DFT (PBE) predicts that Si3GeSn2 (I-4m2, tetragonal) (remark: without LO-TO splitting) has a maximum zone-center phonon frequency (no LO-TO splitting) of 357 cm^-1.
DFT (PBEsol) gives cubic barium zirconate (Pm-3m, cubic) (+2.25% shear strain between [001] and [110]) a calculated E_g of 3.06 eV. Experiment gives unstrained BaZrO3 (cubic perovskite, Pm-3m) a band gap of 5.3 eV.
r2SCAN meta-GGA predicts that SnCdSe2 (P-6m2, hexagonal) (at 6 GPa) has a calculated E_g of 0.00 eV.
DFT-LDA predicts that barium iron tantalate (Ba2FeTaO6) (P4/mmm, tetragonal) has a net spin moment of 0.32 Bohr magnetons per atom.
DFT (PBE) gives RbCaBr2I (Pmma) (-2.4% uniaxial strain along [001]) a strain energy of 1.504 meV atom⁻¹ and a uniaxial normal stress (compression negative) of -0.468 GPa.
PBEsol+D3(BJ) predicts that LiAsF6 (R-3) (+3.38% shear strain between [11-20] and [1-100]) has a calculated E_g^dir of 5.398 eV.
SevenNet-l3i5 (machine-learned potential) gives copper indium oxide (CuInO2) (P4mm, tetragonal) (at 12 GPa) an atomic volume of 11.2 A^3/atom. Experimentally, CuInO2 (R-3m) at ambient pressure has a volume of 13.60 Å³/atom (diffraction).
PBE+D3 predicts that a freestanding sheet of arsenic triselenide (As2Se3) has an ionisation energy of 5.34 eV.
r2SCAN meta-GGA predicts that GaIn7As8 (Pm, monoclinic) (remark: doubtful: it includes the strain energy of another functional's geometry) has a formation energy from the elements of -0.38 eV atom⁻¹.
DFT (PBEsol) gives Ge3Si11 (R3m) (remark: without LO-TO splitting) a maximum zone-center phonon frequency (no LO-TO splitting) of 505 cm^-1.
DFT (PBE) gives Nb3TaC4 (C2/m, monoclinic) an atomic volume of 11.2 A^3/atom.
DFT (PBEsol) gives MgGaAlO4 (R3m, rhombohedral) (at 3 GPa) a calculated E_g^dir of 3.045 eV.
r2SCAN meta-GGA predicts that KLiTa2O6 (R3m) has a density of 5.442 g/cm^3, a nearest-neighbor distance averaged over all atoms of 1.925 Å, a unit-cell parameter a of 5.711 Å and an average Ta-site bond length (3 nearest neighbors) of 1.819 Å.
DFT (PBEsol) predicts that Al4NiRh2Ir (Pmm2, orthorhombic) has an atomic volume of 12.9 A^3/atom.
SevenNet-0 (machine-learned potential) gives FeB-type hafnium monosilicide (+1% biaxial strain in the (001) plane) an atomic volume of 17.4 A^3/atom. In the lab, unstrained HfSi (Pnma) shows a volume of 16.97 Å³/atom (diffraction).
DFT (PBEsol) gives MoTaV2S8 (P-6m2, hexagonal) a density of states N(E) averaged over approximately E_F ± 0.4 eV of 0.419 states/eV per atom, a degree of spin polarisation around E_F of -15.82 % and a largest single-site spin moment (m_max) of 0.933 μB.